Calculated properties

[r²SCAN] ScTi₂Ru₃ intermetallic (P3̄m1, No. 164): r2SCAN square-wire resistivity ρ (w = 8 nm, T = 300 K, any SOC correction included) = 19.7 micro-ohm cm, Drude relaxation time at 300 K (r2SCAN, with any spin-orbit correction) = 40.4 fs, phonon-limited resistivity at 77 K from the Ziman formula (r2SCAN, including any spin-orbit correction) = 0.52 micro-ohm cm, bare plasma frequency from the r2SCAN functional, after any correction for spin-orbit effects = 5.37 eV, d ln ρ_e-ph/dT at T = 300 K (r2SCAN, SOC-corrected where applicable) = 0.380 % per K, r2SCAN electrical resistivity anisotropy ratio (max/min, including any SOC correction) = 1.09
[r²SCAN] MgInGa₂ intermetallic (P4/mmm, No. 123), (221)-oriented surface: WF = 3.92 eV
[r²SCAN] Fe₅Co₄Al intermetallic (P4/m, No. 83): net spin moment = 1.96 μB/atom
[r²SCAN] Mg₁₆Cr₃S₁₉ (magnesium chromium sulfide) (R3̄m, No. 166): theoretical density = 2.92 g/cc, formation energy with respect to competing phases = 16 meV/atom, E_coh = 4.00 eV atom⁻¹
[a thermal average over PBEsol's bands (fitted to HSE06's, with spin-orbit coupling)] ZnBeTe2 (I-42d), carriers: holes: hole transport effective mass m*_σ from HSE06 bands = 0.421 mₑ
[HSE06, with r2SCAN's spin-orbit correction] ZnGeSe₃ (C222, No. 21), wavelength: 470, thickness: 500, diameter: 20, bias: 1.2, gap: HSE06, bands: semilocal: computed photodiode E_g = 1.59 eV
[r2SCAN, from the Fermi surface] Zn₃AsS₂ (Imm2, No. 44): average unscreened plasma frequency = 2.71 eV
[HSEsol] Sn₄CuSe₄I (P3m1, No. 156): heat of formation = -0.37 eV atom⁻¹
[r2SCAN, with a core hole] Sc₂PdSi₃ (scandium palladium silicide) (Fmmm, No. 69): average Pd 3d5/2 core-electron binding energy (CEBE) in the core-hole approach = 337.40 eV, ΔE_B of Pd 3d5/2 (max − min over sites) = 0.00 eV
[r2SCAN+rVV10] NbTiBaNaO₆ (R3m, No. 160): theoretical density = 5.25 g/cc, formation energy with respect to competing phases = 22 meV/atom, E_coh = 6.33 eV atom⁻¹
[r2SCAN+U] Cs₂KNi₃O₆ (cesium potassium nickel oxide) (P6/mmm, No. 191): heat of formation = -1.18 eV atom⁻¹
[GGA-PBEsol] Mo₆IrSi (molybdenum iridium silicide) (Pm3̄, No. 200), (210)-oriented surface: E_surf = 3.08 J/m2
[r²SCAN] Ta₄ReC₄ (tantalum rhenium carbide) (I4/m, No. 87): ρ(300 K) for 8 nm × 8 nm wire from r2SCAN = 58.4 micro-ohm cm
[r2SCANh] NbLiO₂F₂ (P2₁, No. 4): net spin moment = 0.00 μB/atom
[r2SCAN+rVV10] Pb₄AsSe₃ (Pm3̄m, No. 221): net spin moment = 0.06 μB/atom
[r2SCAN's bands fitted to HSE06's (with spin-orbit coupling)] AlGaAuAgTe₄ (I4̄, No. 82), temperature: 600, bands: hse06, carriers: holes, doping: 19: E_g of the adopted band structure in HSE06 with spin-orbit interaction = 1.03 eV
[r2SCAN, from the optical spectrum] Ca₄IrIn intermetallic (C2/c, No. 15): ħω_p (Drude) = 2.28 eV
[r²SCAN] NdWN₃ (neodymium tungsten nitride) (Pna2₁, No. 33): theoretical density = 9.73 g/cc, formation energy with respect to competing phases = -70 meV/atom
[r²SCAN] TiNbC₂ (titanium niobium carbide) (R3̄m, No. 166): theoretical density = 6.39 g/cc, formation energy with respect to competing phases = 7 meV/atom, E_coh = 7.42 eV atom⁻¹, N(E_F) = 0.30 per eV per atom
[r²SCAN] Gd₂O₂Te (I4/mmm, No. 139), temperature: 300 (remark: without scattering by spins): phonon thermal conductivity κ_ph in the direction where it is highest, from the Boltzmann equation with r2SCAN at 300 K = 6.51 W/m-K, isotopically pure average lattice thermal conductivity at 300 K (r2SCAN, BTE) = 5.03 W/m-K, r2SCAN phonon thermal conductivity in the a direction at 300 K from Boltzmann transport theory = 6.51 W/m-K, lattice thermal conductivity along the b axis at 300 K (BTE, r2SCAN) = 6.51 W/m-K, κ_L along c at 300 K (r2SCAN-BTE) = 1.92 W/m-K
[HSE06+D3] TlInSe₂ (thallium indium selenide) (R3̄m, No. 166): computed E_g = 0.31 eV [expt.: TlInSe2 (I4/mcm): band gap = 1.18 eV (300 K, optical absorption edge)]
[r²SCAN] Zr2CoGa8 (P4/mmm): rms Fermi velocity = 6.54 10⁵ m/s, unscreened plasma frequency along a = 5.61 eV, plasma energy along the b direction = 5.61 eV, plasma frequency along the c axis = 3.31 eV
[r²SCAN] Tb₃Al intermetallic (R3̄m, No. 166): K_0 = 50 GPa
[r²SCAN] DyCu₂P₂ (dysprosium copper phosphide) (P3̄m1, No. 164): intermediate-to-maximum principal plasma frequency ratio = 1, solar-weighted absorptance of a planar surface = 53 %, daylight transmittance at a film thickness of 10 nm = 50 %, plasmonic figure of merit −ε′/ε″ at 633 nm = 0.00, 633 nm reflectivity = 31 %, reflectivity difference ΔR between polarisations at λ = 633 nm = 4 points